First-principles data

r2SCAN+rVV10 gives cubic La12Ni6Pb [Im-3] a shear elastic modulus of 8 GPa and a Young's modulus of elasticity of 21 GPa. r2SCAN gives tetragonal TiTa8 [I4/mmm] a calculated band gap of 0.00 eV. r2SCAN gives LaCu2Zn9 [I41/amd] a density ρ of 7.74 g/cm3, a formation energy ΔEcp relative to the most competing phases of -25 meV/atom, a cohesive energy (E_coh) of 2.37 eV atom⁻¹ and a density of states at the Fermi level of 0.23 per eV per atom. r2SCAN predicts that the carbon interstitial in cubic RbPrB12 [Fm-3m] (remark: 4f moments left out) has a binding energy Eb of one inserted C atom of -3.39 eV, a ΔV_rel(C_i) of 8.2 Å³ and a M_tot(host cell + one C atom) − M_tot(host cell) of 0.00 Bohr magnetons. the study of a defect (r2SCAN, against HSE06's band edges) predicts that beryllium incorporated on the aluminum sublattice in orthorhombic In2AlN3 [Cmc2_1] has a mid-gap defect formation energy in the most favourable chemical-potential limit of 2.13 eV. r2SCAN+rVV10, averaged at 300 K predicts that zinc-blende BePo [F-43m] has an average effective mass of holes of 0.36 m0. r2SCAN predicts that trigonal LuSnSbO6 [P312] has an atomic volume of 12.7 Å³/atom. r2SCAN gives rhombohedral Ho3Fe2Ni7 [R-3m] a shear elastic modulus of 64 GPa and a Young's modulus of elasticity of 165 GPa. HSE06 with spin-orbit coupling gives wurtzite indium monophosphide a calculated band gap of 1.45 eV. Experimentally, InP (P63mc) has a band gap of 1.42 eV (nanostructure, 300 K, photoluminescence). r2SCAN+rVV10 gives Y6CuAg2 [P-62m] a site magnetic moment (max.) of 0.20 Bohr magnetons, a volume magnetization μ0M of 0.14 T, an absolute value of the spin polarization at EF of 1 % and an E(lowest non-FM order) − E(FM) of 9.6 meV per magnetic atom. r2SCAN+rVV10 predicts that the (210) surface plane of monoclinic Fe3NiAs4 [Pm] has an E_surf of 1.23 J m⁻². r2SCAN+rVV10 predicts that triclinic In31RhTe16S32 [P1] has a shear elastic modulus of 13 GPa and a Young's modulus of elasticity of 31 GPa.